First-principles data

crystal  symmetry  case  functional  result  experiment
triclinic C46H26Br6N8O12  P-1  -  rVV10  lattice parameter a 9.959 Å; b 10.10 Å; cell parameter along the c axis 12.02 Å; crystal density 2.035 g cm⁻³; mean distance to the closest neighbouring atom 1.223 Å; minimum first-shell distance around N 1.066 Å  -
Si  C2/m  -  r2SCAN  lattice parameter a 13.83 Å; b 3.846 Å; cell parameter along the c axis 6.333 Å; crystal density 2.231 g cm⁻³; mean distance to the closest neighbouring atom 2.338 Å; β (conventional cell) 96.79 deg  Si (diamond type, Fd-3m): density = 2.33 g/cm³
h-BN  -  under uniaxial strain of -1.2% in the [1-100] direction  r2SCAN+rVV10  lattice parameter a 2.481 Å; cell parameter along the c axis 6.525 Å; crystal density 2.353 g cm⁻³; mean distance to the closest neighbouring atom 1.431 Å; minimum first-shell distance around N 1.431 Å; longest N–X distance (X = first-shell neighbor) 1.441 Å  unstrained BN (hexagonal, P63/mmc): density = 2.27 g/cm³ (theoretical density); unstrained BN (hexagonal, h-BN, P63/mmc): a = 2.507 Å (297 K)
K2Ti4O9  C2/m  +2.4% uniaxial strain along [010]  HSE06  lattice parameter a 18.43 Å; b 3.855 Å; cell parameter along the c axis 11.93 Å; crystal density 3.397 g cm⁻³; mean distance to the closest neighbouring atom 1.945 Å; minimum first-shell distance around K 2.706 Å  K2Ti4O9 (C2/m): a = 18.25, b = 3.79, c = 12.01 Å (on the paper's own axes)
monoclinic Hf2PtS2Se4  Cm  -  r2SCAN+D3(BJ)  lattice parameter a 13.80 Å; b 3.679 Å; cell parameter along the c axis 8.615 Å; crystal density 7.412 g cm⁻³; mean distance to the closest neighbouring atom 2.513 Å; β (conventional cell) 107.3 deg  -
tetragonal In2AlSb3  I4/mmm  under uniaxial strain of +1.5% in the [110] direction  r2SCAN  lattice parameter a 4.249 Å; cell parameter along the c axis 17.88 Å; crystal density 6.401 g cm⁻³; mean distance to the closest neighbouring atom 2.913 Å; minimum first-shell distance around In 2.982 Å; longest In–X distance (X = first-shell neighbor) 3.072 Å  -
Ta2Sn3S6Se4  P3m1  at 1.5 GPa  r2SCAN+rVV10  lattice parameter a 3.588 Å; cell parameter along the c axis 29.45 Å; crystal density 6.200 g cm⁻³; mean distance to the closest neighbouring atom 2.559 Å; minimum first-shell distance around Sn 2.548 Å; longest Sn–X distance (X = first-shell neighbor) 2.646 Å  -
cubic MgLa3O  Pm-3m  P = 0.5 GPa  r2SCAN  lattice parameter a 5.108 Å; crystal density 5.693 g cm⁻³; mean distance to the closest neighbouring atom 2.766 Å; minimum first-shell distance around O 2.554 Å; longest O–X distance (X = first-shell neighbor) 2.554 Å; volume strain ε_V -0.844 %  -
hexagonal La2PdAs2  P63/mmc  P = 1 GPa  r2SCAN  lattice parameter a 4.385 Å; cell parameter along the c axis 15.07 Å; crystal density 7.066 g cm⁻³; mean distance to the closest neighbouring atom 2.869 Å; minimum first-shell distance around Pd 2.532 Å; longest Pd–X distance (X = first-shell neighbor) 2.532 Å  -
wurtzite BP  -  -  HSE06  lattice parameter a 3.179 Å; cell parameter along the c axis 5.271 Å; crystal density 3.007 g cm⁻³; mean distance to the closest neighbouring atom 1.951 Å; minimum first-shell distance around P 1.951 Å; longest P–X distance (X = first-shell neighbor) 1.973 Å  BP (sphalerite, F-43m): density = 2.89 g/cm³ (300 K, pycnometry)
coesite (SiO2)  C2/c  (100) biaxial strain, ε = +2%  r2SCAN  lattice parameter a 7.130 Å; b 12.65 Å; cell parameter along the c axis 7.280 Å; crystal density 2.814 g cm⁻³; mean distance to the closest neighbouring atom 1.618 Å; minimum first-shell distance around Si 1.615 Å  SiO2 (C2/c): a = 7.146, b = 12.392, c = 7.178 Å (single crystal, single-crystal X-ray diffraction, on the paper's own axes); unstrained SiO2 (α tridymite, C2/c): density = 2270 kg/m³
2H-TaS2  P63/mmc  -  r2SCAN+D3(BJ)  lattice parameter a 3.319 Å; cell parameter along the c axis 12.10 Å; crystal density 7.049 g cm⁻³; mean distance to the closest neighbouring atom 2.466 Å; minimum first-shell distance around S 2.466 Å; longest S–X distance (X = first-shell neighbor) 2.466 Å  a = 3.314 Å (hexagonal), density = 6.86 g/cm³ (hexagonal)